compound & symmetry & case & measured & theory & remark & result \\
\hline
NbTaV & I4mm, tetragonal & - & - & r2SCAN-L & - & density of states within about 0.2 eV of the Fermi level 1.603 states/eV per atom; mean Fermi velocity 3.773 10⁵ m/s \\
CoNi & Pm$\bar{3}$m, cubic & - & CoNi (alloy, Fm-3m): ordered moment 1.8 μB (for Co, neutron diffuse scattering) & r²SCAN & - & density of states within about 0.2 eV of the Fermi level 1.098 states/eV per atom; mean Fermi velocity 3.758 10⁵ m/s; spin polarisation near the Fermi level -73.32 %; largest spin moment on one atom 2.027 μB \\
ZnZr$_{3}$ & Pmmn, orthorhombic & - & - & MS-PBEl & - & density of states within about 0.2 eV of the Fermi level 0.966 states/eV per atom \\
CaCuYZn & F$\bar{4}$3m, cubic & - & - & r²SCAN & - & density of states within about 0.2 eV of the Fermi level 0.624 states/eV per atom; mean Fermi velocity 4.987 10⁵ m/s; Drude plasma energy (mean over directions) 4.765 eV; resistivity times mean free path, ρλ (mean over directions) 12.89 10⁻¹⁶ Ω m² \\
InPd$_{3}$ & Pm$\bar{3}$m, cubic & - & - & WC & - & density of states within about 0.2 eV of the Fermi level 0.807 states/eV per atom; mean Fermi velocity 3.523 10⁵ m/s \\
Mn$_{4}$TaZr & F$\bar{4}$3m, cubic & - & - & LDA & - & density of states within about 0.2 eV of the Fermi level 1.507 states/eV per atom; spin polarisation near the Fermi level 0.32 %; largest spin moment on one atom 0.518 μB \\
Ga$_{3}$PtRh$_{2}$Sc$_{3}$ & P$\bar{6}$2m, hexagonal & - & - & MS2 & - & density of states within about 0.2 eV of the Fermi level 0.664 states/eV per atom \\
AuGa$_{3}$Sc$_{4}$ & P4/mmm, tetragonal & - & - & HSE06 & - & density of states within about 0.2 eV of the Fermi level 0.467 states/eV per atom \\
PdTe$_{5}$ & P2/m, monoclinic & shear strain of +5.4% between the [100] and [010] directions & - & WC & - & density of states within about 0.2 eV of the Fermi level 0.422 states/eV per atom; energy relative to the unstrained cell 9.095 meV/atom; shear stress 1.948 GPa \\
TiVW2 & Cmmm & - & - & HSE06 & - & density of states within about 0.2 eV of the Fermi level 0.813 states/eV per atom; mean Fermi velocity 4.379 10⁵ m/s \\
AlZn$_{3}$ & Cmmm, orthorhombic & - & - & r2SCAN+SOC & doubtful & density of states within about 0.2 eV of the Fermi level 0.255 states/eV per atom \\
CSi$_{3}$ & Pmmn, orthorhombic & - & - & TASK & - & density of states within about 0.2 eV of the Fermi level 0.038 states/eV per atom \\
CuPt$_{4}$ & I4/m, tetragonal & biaxially strained by +0.8% in the (001) plane & - & r²SCAN & - & density of states within about 0.2 eV of the Fermi level 1.151 states/eV per atom; energy relative to the unstrained cell 0.928 meV/atom; mean in-plane stress, positive in tension 1.198 GPa \\
CN$_{3}$Ta$_{4}$ & Pmm2, orthorhombic & - & - & HSE06 & - & density of states within about 0.2 eV of the Fermi level 0.344 states/eV per atom \\
CuRhTi$_{4}$ & Cmmm, orthorhombic & - & - & WC & - & density of states within about 0.2 eV of the Fermi level 0.548 states/eV per atom \\
InMg$_{2}$Zn & Cmmm, orthorhombic & - & - & PBEsol & doubtful & density of states within about 0.2 eV of the Fermi level 0.327 states/eV per atom \\
EuRhSi & P4/nmm, tetragonal & - & - & optPBE-vdW & - & density of states within about 0.2 eV of the Fermi level 1.105 states/eV per atom; spin polarisation near the Fermi level 52.65 %; largest spin moment on one atom 6.592 μB \\
PdTiZr & P4/nmm, tetragonal & - & - & r2SCAN-L & - & density of states within about 0.2 eV of the Fermi level 0.875 states/eV per atom \\
IrPd$_{3}$Sc$_{4}$ & P4/mmm, tetragonal & - & - & HSE03 & doubtful & density of states within about 0.2 eV of the Fermi level 0.472 states/eV per atom \\
Pd$_{4}$S & P$\bar{4}$2$_{1}$c, tetragonal & uniaxially strained by +1% along [110] & - & PBEsol & - & density of states within about 0.2 eV of the Fermi level 0.516 states/eV per atom; energy relative to the unstrained cell 0.621 meV/atom; uniaxial stress, positive in tension 1.358 GPa \\
H$_{2}$PtZr$_{2}$ & I4/mmm, tetragonal & - & - & HSE06 & - & density of states within about 0.2 eV of the Fermi level 0.595 states/eV per atom \\
HfSeTe & P3m1, trigonal & - & - & optB88-vdW & - & density of states within about 0.2 eV of the Fermi level 0.139 states/eV per atom \\
AlB2-type Si$_{2}$Y & - & shear strain of +1.2% between the [0001] and [1$\bar{1}$00] directions & - & HSE06 & - & density of states within about 0.2 eV of the Fermi level 0.579 states/eV per atom; mean Fermi velocity 6.771 10⁵ m/s; energy relative to the unstrained cell 0.331 meV/atom; shear stress 0.513 GPa \\
BiZnZr & I4/mmm, tetragonal & - & - & HSE06 & - & density of states within about 0.2 eV of the Fermi level 0.422 states/eV per atom; shear modulus (Hill average) 38.27 GPa; Young's modulus (Hill average) 96.93 GPa; elastic constant C11 99.30 GPa; elastic constant C12 52.53 GPa; elastic constant C13 45.43 GPa \\
hexagonal Si$_{2}$V & - & biaxially strained by +1% in the (11$\bar{2}$0) plane & - & r²SCAN & - & density of states within about 0.2 eV of the Fermi level 0.560 states/eV per atom; energy relative to the unstrained cell 3.804 meV/atom; mean in-plane stress, positive in tension 4.702 GPa \\
SrPdRhGe2 & I-4m2 & on the lattice of CaPdRhGe2 & - & LDA (VWN) & - & density of states within about 0.2 eV of the Fermi level 0.653 states/eV per atom \\
Mo$_{2}$NiRh & Cmmm, orthorhombic & - & - & r²SCAN & - & density of states within about 0.2 eV of the Fermi level 0.841 states/eV per atom; mean Fermi velocity 3.672 10⁵ m/s; Drude plasma energy (mean over directions) 6.103 eV; resistivity times mean free path, ρλ (mean over directions) 7.460 10⁻¹⁶ Ω m² \\
Pd$_{2}$TiZn$_{3}$ & P4mm, tetragonal & - & - & LDA (VWN) & - & density of states within about 0.2 eV of the Fermi level 0.626 states/eV per atom; spin polarisation near the Fermi level -5.35 %; largest spin moment on one atom 0.324 μB \\
Hf$_{3}$N$_{4}$Zr & I4/mmm, tetragonal & - & - & WC & - & density of states within about 0.2 eV of the Fermi level 0.297 states/eV per atom \\
AlGaY & P$\bar{6}$m2, hexagonal & at the lattice parameters of YAlSi & - & LDA (VWN) & - & density of states within about 0.2 eV of the Fermi level 0.481 states/eV per atom; mean Fermi velocity 5.461 10⁵ m/s \\
CuInIrZr & F$\bar{4}$3m, cubic & - & - & PBEsol & - & density of states within about 0.2 eV of the Fermi level 0.699 states/eV per atom; mean Fermi velocity 3.728 10⁵ m/s; shear modulus (Hill average) 41.33 GPa; Young's modulus (Hill average) 114.7 GPa; elastic constant C11 192.8 GPa; elastic constant C12 158.4 GPa \\
IrLa$_{2}$ & P$\bar{3}$m1, trigonal & - & - & r²SCAN & - & density of states within about 0.2 eV of the Fermi level 0.747 states/eV per atom; mean Fermi velocity 4.327 10⁵ m/s; Drude plasma energy (mean over directions) 3.544 eV; Drude plasma energy (in the basal plane) 3.548 eV; Drude plasma energy (along c) 3.536 eV; resistivity times mean free path, ρλ (mean over directions) 20.42 10⁻¹⁶ Ω m² \\